iron monosilicide (space group P6/mmm)
functional: SevenNet-l3i5 (machine-learned potential)
volume per atom: 13 Å^3/atom

HfZrS<sub>4</sub> (space group P-4m2)
functional: PET-MAD-S 1.6 (machine-learned potential)
volume per atom: 21 Å^3/atom

LiPbSi (space group P6<sub>3</sub>/mmc)
functional: MACE-MPA-0 (machine-learned potential)
volume per atom: 22 Å^3/atom

PrNi<sub>2</sub>Si<sub>3</sub> (space group P6/mmm)
functional: PET-OMat-S (machine-learned potential)
volume per atom: 15 Å^3/atom

In2O3 (space group R-3)
functional: r²SCAN
volume per atom: 14 Å^3/atom
lab value: In2O3 (R-3c): volume 12.61 Å³/atom (diffraction)

Ti4Si3Ge (space group P2/m), +1% biaxial strain in the (001) plane
functional: GGA-PBE
volume per atom: 15 Å^3/atom

Ti<sub>2</sub>CN (space group P4/mmm), under 4 GPa pressure
functional: LAK
volume per atom: 10 Å^3/atom

W<sub>3</sub>Mo<sub>5</sub> (space group C2/m)
functional: PET-OMAD-S (machine-learned potential)
volume per atom: 15 Å^3/atom

Ga2AlAs3 (space group Imm2)
functional: AM05
volume per atom: 23 Å^3/atom

zinc-blende silicon carbide, [001] axis strained uniaxially by -1.5%
functional: non-SCC DFTB (tight binding)
volume per atom: 10 Å^3/atom
lab value: unstrained SiC (F-43m): volume 10.35 Å³/atom (diffraction)

ZrTi9Ge6 (space group Amm2), +0.8% biaxial strain in the (010) plane
functional: GGA-PBEsol
volume per atom: 16 Å^3/atom

Ga<sub>2</sub>AlP<sub>3</sub> (space group I-4m2), [100] axis strained uniaxially by -0.5%
functional: GFN1-xTB (tight binding)
volume per atom: 22 Å^3/atom